At the r2SCAN's bands fitted to HSE06's (with spin-orbit coupling) level, sulvanite-type Cu3TaTe4 (temperature: 900, bands: hse06, carriers: electrons, doping: 19) shows a band gap of the bands used, in HSE06 with spin-orbit coupling of 1.58 eV.
According to r2SCAN+rVV10, rhombohedral Ca3AlGeTe2 in R3m, #160 has a net moment of 0.00 μB/atom.
At the r2SCAN level, the (110) face of monoclinic MnBeB3 in P2/m, #10 shows a work function of 4.87 eV.
According to r2SCAN, Pd2In2Ga in P-3m1 has an energy of formation of -0.55 eV/atom.
At the PBEsol level, the (110) face of orthorhombic CaCu2Al in Pna2_1, #33 shows a work function of 2.90 eV.
According to HSE06, monoclinic Tm2O2(O2) in C2/m, #12 (remark: 4f levels left out) has a calculated band gap of 5.95 eV.
According to a learned potential, quasi-harmonic to first order, on a structure that the potential relaxed and DFT didn't, tetragonal Li3MgNiO2F3 in I4mm, #107 has a mean linear thermal expansion at 300 K by a learned potential of 19.6 10⁻⁶/K, a mean Grüneisen parameter at 300 K by a learned potential of 1.68, a thermal pressure coefficient at 300 K by a learned potential of 6.44 MPa/K, a thermal expansion along a at 300 K by a learned potential of 18.4 10⁻⁶/K, a thermal expansion along b at 300 K by a learned potential of 18.4 10⁻⁶/K and a thermal expansion along c at 300 K by a learned potential of 22.0 10⁻⁶/K.
According to PBEsol, tetragonal Ba2BiH2 in I4/mmm, #139 has a shear modulus of 14 GPa and a Young's modulus of 36 GPa.
According to Boltzmann equation in PET-MAD, on a structure that the potential relaxed and DFT didn't, tetragonal MgW2O6 in P4_2/mnm, #136 (temperature: 300) has a share of the lattice thermal conductivity that is tunnelling between modes at 300 K by the Boltzmann equation in a learned potential of 4.00 %, a share of the heat-carrying phonons' scattering that is by four-phonon collisions at 300 K by the Boltzmann equation in a learned potential of 5.0 %, a free path beyond which half of the heat is carried at 300 K by the Boltzmann equation in a learned potential of 39.0 nm, a lattice thermal conductivity along a at 300 K by the Boltzmann equation in a learned potential of 10.51 W/(m K), a lattice thermal conductivity along b at 300 K by the Boltzmann equation in a learned potential of 10.51 W/(m K) and a lattice thermal conductivity along c at 300 K by the Boltzmann equation in a learned potential of 8.85 W/(m K).
According to Boltzmann equation in PET-MAD, on a structure that the potential relaxed and DFT didn't, rhombohedral CuInO2 in R-3m, #166 (temperature: 300) has a share of the lattice thermal conductivity that is tunnelling between modes at 300 K by the Boltzmann equation in a learned potential of 0.64 %, a share of the heat-carrying phonons' scattering that is by four-phonon collisions at 300 K by the Boltzmann equation in a learned potential of 8.4 %, a free path beyond which half of the heat is carried at 300 K by the Boltzmann equation in a learned potential of 66.0 nm, a lattice thermal conductivity along a at 300 K by the Boltzmann equation in a learned potential of 14.60 W/(m K), a lattice thermal conductivity along b at 300 K by the Boltzmann equation in a learned potential of 14.60 W/(m K) and a lattice thermal conductivity along c at 300 K by the Boltzmann equation in a learned potential of 24.61 W/(m K).
According to r2SCAN, the (01-12) face of rhombohedral Ca2Ir3In in R-3m, #166 has a work function of 3.57 eV.
At the r2SCAN's bands fitted to HSE06's (with spin-orbit coupling) level, Ag2ZnSiTe4 in I-4 (temperature: 600, bands: hse06, carriers: holes, doping: 19) shows a band gap of the bands used, in HSE06 with spin-orbit coupling of 1.33 eV.
At the r2SCAN+rVV10 level, the (12-32) face of rhombohedral Co4Sb9As3 in R3, #146 (spin-paired calculation) (remark: may be polar) shows a surface energy of 1.21 J/m2.
According to r2SCAN, orthorhombic LiIn2Ga4 in Fmmm, #69 has an energy of formation of -0.06 eV/atom.
At the PBEsol, with HSE06's band energies level, ZrPtSi in F-43m (carriers: holes) shows a hole mobility from full matrix elements, along the best axis of 130 cm²/(V s), a weighted hole mobility, the mobility times the density-of-states mass to the power 3/2 of 210 cm²/(V s), a momentum relaxation time of holes of 61 fs, a size of the Seebeck coefficient with 10¹⁸ holes per cm³, by that model of 490 μV/K, an acoustic phonons' share of the holes' resistance, to the nearest 5% of 20 % and a holes' density-of-states mass on HSE06's bands of 1.37 mₑ.
At the r2SCAN level, tetragonal Sr2RhPd3Ge4 in P-4m2, #115 shows a density of 7.51 g/cm³, a cohesive energy of 4.42 eV/atom and a states at Fermi level of 0.57 per eV per atom.
According to strained cells' levels (r2SCAN, without spin-orbit coupling), monoclinic Pt2SnSiSe2 in P2_1, #4 (temperature: 900, bands: hse06, carriers: holes, doping: 19) has a holes' deformation potential of 1.9 eV.
According to r2SCAN+rVV10, orthorhombic ZrSn2Se4 in Pbam, #55 has a volume of 28.5 Å³/atom.
According to r2SCAN, trigonal Ag2CrF6 in P321, #150 has a bulk modulus of 57 GPa.
At the HSE06 level, orthorhombic RbTlZnSiTe4 in I222, #23 shows an energy of formation of -0.54 eV/atom.
According to r2SCAN, orthorhombic NbVO5 in Pnma, #62 has a shear modulus of 43 GPa and a Young's modulus of 115 GPa.
According to r2SCAN, trigonal Al2SeO6 in P321, #150 has a net moment of 0.00 μB/atom.
According to r2SCAN, rhombohedral Tm2O3 in R-3c, #167 (temperature: 300) has a lattice thermal conductivity in its best direction at 300 K by the Boltzmann equation in r2SCAN of 15.32 W/(m K), a mean lattice thermal conductivity with one isotope of each element at 300 K by the Boltzmann equation in r2SCAN of 15.01 W/(m K), a share of the heat-carrying phonons' scattering that is by four-phonon collisions at 300 K by the Boltzmann equation in r2SCAN of 4.0 %, a free path beyond which half of the heat is carried at 300 K by the Boltzmann equation in r2SCAN of 136.7 nm, a lattice thermal conductivity along a at 300 K by the Boltzmann equation in r2SCAN of 15.32 W/(m K) and a lattice thermal conductivity along b at 300 K by the Boltzmann equation in r2SCAN of 15.32 W/(m K). Experiment gives Tm2O3 (Ia-3) a thermal conductivity of 9.64 W/(m K) (300 K).
At the r2SCAN level, hexagonal Y2CF2 in P6_3mc, #186 shows a shear modulus of 65 GPa and a Young's modulus of 160 GPa.
According to r2SCAN, Ni3Be2Si4 in Imm2 has a shear modulus of 47 GPa and a Young's modulus of 129 GPa.
At the HSE06, on the structure from r2SCAN, of the electrons alone, at long wavelengths level, orthorhombic BAsO3 in P2_12_12_1, #19 shows a refractive index in HSE06 of 1.664 and a birefringence in HSE06 of 0.089.
At the r2SCAN level, tetragonal Na5Pr4Ge4O16F in I-4, #82 (remark: 4f moments left out) shows a net moment of 0.00 μB/atom.
According to r2SCAN, YGa3(BO3)3(OH)3 in R3 has a volume of 8.9 Å³/atom.
According to r2SCAN+U, orthorhombic perovskite ScVO3 has a volume of 10.3 Å³/atom.
According to full matrix elements in PBEsol, on HSE06's bands, rhombohedral In3GaO6 in R-3, #148 has an electron mobility from full matrix elements of 470 cm²/(V s).
According to r2SCAN+rVV10, Bi3Te2S2 in C2/m has a width of the hyperbolic range of photon energy of 0.00 eV, a chroma C* of 4, a lightness L* of 76, a redness a* of 0.00, a yellowness b* of -4 and a least plasma energy over polarisations of 1.93 eV.
According to r2SCAN+rVV10, orthorhombic Mg2SnS4 in Cmmm, #65 (temperature: 300) has a lattice thermal conductivity in its best direction at 300 K by the Boltzmann equation in r2SCAN of 7.93 W/(m K), a mean lattice thermal conductivity with one isotope of each element at 300 K by the Boltzmann equation in r2SCAN of 5.31 W/(m K), a share of the heat-carrying phonons' scattering that is by four-phonon collisions at 300 K by the Boltzmann equation in r2SCAN of 5.9 %, a free path beyond which half of the heat is carried at 300 K by the Boltzmann equation in r2SCAN of 19.6 nm, a lattice thermal conductivity along a at 300 K by the Boltzmann equation in r2SCAN of 3.85 W/(m K) and a lattice thermal conductivity along b at 300 K by the Boltzmann equation in r2SCAN of 3.83 W/(m K).